Calculated properties

With PET-OMAD-S (machine-learned potential), we obtain for monoclinic Ga6ZrMg [No. 12] (P4/mmm-type ordering) a volume of 16.9 Å³ per atom. Measurements on C12H7NO3 (P-1) at ambient pressure find a volume of 10.20 Å³/atom (293 K, diffraction). With HSE06+D3, we obtain for triclinic C12H7NO3 [No. 2] (external pressure of 1 GPa) a volume of 9.3 Å³ per atom. Calculations on tetragonal Ga4Fe [No. 123] with PET-OMat-S (machine-learned potential) yield a volume of 17.2 Å³ per atom. With BEEF-vdW, we obtain for orthorhombic Hf2SSeTe2 [No. 25] (external pressure of 1.5 GPa) a volume of 28.3 Å³ per atom. Measurements on Pb3GeO5 (P21) find a volume of 16.69 Å³/atom (diffraction). Calculations on cubic Pb3GeO5 [No. 215] with AM05 yield a volume of 17.2 Å³ per atom. Calculations on tetragonal Bi2Ni2CeLa [No. 115] with PET-OMat-S (machine-learned potential) yield a volume of 24.7 Å³ per atom. Calculations on trigonal AlIn2N2P [No. 156] with PET-OMAD-S (machine-learned potential) yield a volume of 16.7 Å³ per atom. With r²SCAN, we obtain for cubic SnFeBe4 [No. 216] a volume of 9.9 Å³ per atom. Calculations on tetragonal InCuAu2 [No. 139] with SevenNet-l3i5 (machine-learned potential) yield a volume of 17.6 Å³ per atom. With PET-MAD-S 1.6 (machine-learned potential), we obtain for rhombohedral PdSrBr6 [No. 166] a volume of 33.1 Å³ per atom. With SevenNet-0 (machine-learned potential), we obtain for tetragonal Cd3Sn2SeTe4 [No. 107] a volume of 29.5 Å³ per atom. Experimentally, unstrained C14H18Au2Cl4N2 (C2/m) has a volume of 11.88 Å³/atom (298 K, diffraction). Calculations on monoclinic C14H18Au2Cl4N2 [No. 12] (-0.75% (001) biaxial strain) with HSE06+D3 yield a volume of 11.3 Å³ per atom. With GGA-PBEsol, we obtain for orthorhombic Pt5IrMo2 [No. 38] (+1% (001) biaxial strain) a volume of 15.0 Å³ per atom. Calculations on orthorhombic Al2PtBa [No. 63] with GGA-PBEsol yield a volume of 23.7 Å³ per atom. Calculations on hexagonal Zr8Ti [No. 191] with r²SCAN+SOC yield a volume of 22.4 Å³ per atom. In experiments on unstrained MgF2 (P42/mnm), the volume is 10.73 Å³/atom (diffraction). Calculations on rutile MgF2 (+3% (110) biaxial strain) with CHGNet 0.3.0 (machine-learned potential) yield a volume of 11.9 Å³ per atom. With vdW-DF-cx, we obtain for tetragonal SnRbTe2 [No. 140] a volume of 36.0 Å³ per atom. Measurements on C18H14O2S2 (P-1) find a volume of 10.94 Å³/atom (293 K, diffraction). Calculations on triclinic C18H14O2S2 [No. 2] with r²SCAN+D3(BJ) yield a volume of 10.2 Å³ per atom. Calculations on Sc2InGa2N5 [P-1] (P-1 order with 56% unlike pairs) with PET-OMAD-S (machine-learned potential) yield a volume of 10.8 Å³ per atom. Calculations on trigonal Hg2Au2Ca3Sb4 [No. 164] with GGA-PBEsol yield a volume of 26.1 Å³ per atom. With PET-OMAD-S (machine-learned potential), we obtain for monoclinic Zr5NbN5 [No. 12] a volume of 12.6 Å³ per atom. Calculations on BaCu2InSe3S [Cm] (-4.5% uniaxial strain along [010]) with GGA-PBEsol yield a volume of 23.6 Å³ per atom. Calculations on rhombohedral ZnCo4Sc3 [No. 166] with SevenNet-0 (machine-learned potential) yield a volume of 14.2 Å³ per atom. Calculations on tetragonal In5CoY [No. 123] ([001] axis strained uniaxially by +1.6%) with DFT-LDA yield a volume of 20.9 Å³ per atom. Calculations on HoNi3B2 [P6/mmm] with r²SCAN (remark: not the ground state) yield a volume of 11.0 Å³ per atom. Calculations on trigonal Al6Cu2NiPt [No. 156] (+0.5% (0001) biaxial strain) with PET-OMat-S (machine-learned potential) yield a volume of 15.1 Å³ per atom. Calculations on monoclinic SnMgAs2O8 [No. 12] with HSE yield a volume of 12.4 Å³ per atom. Calculations on rhombohedral Al6RuCo [No. 160] with GGA-PBEsol yield a volume of 14.6 Å³ per atom. In the lab, unstrained PbO2 (P42/mnm) shows a volume of 13.88 Å³/atom (diffraction). Calculations on pyrite-type PbO2 [No. 205] (+0.5% (001) biaxial strain) with MACE-MPA-0 (machine-learned potential) yield a volume of 13.7 Å³ per atom. With r²SCAN+rVV10, we obtain for CoGe [P63/mmc] (started as wurtzite) a volume of 15.9 Å³ per atom. In the lab, C18H10F3NO6S4 (P-1) at ambient pressure shows a volume of 11.74 Å³/atom (300 K, diffraction). With rVV10, we obtain for triclinic C18H10F3NO6S4 [No. 2] (external pressure of 1 GPa) a volume of 10.8 Å³ per atom. Calculations on orthorhombic W3ZrSi2 [No. 42] with SOGGA11 yield a volume of 15.7 Å³ per atom.